rhombohedral TiBaO3 by PET-OMAD-S (machine-learned potential) -> volume 12.8 Å³/atom [observed: volume 12.83 Å³/atom (diffraction)]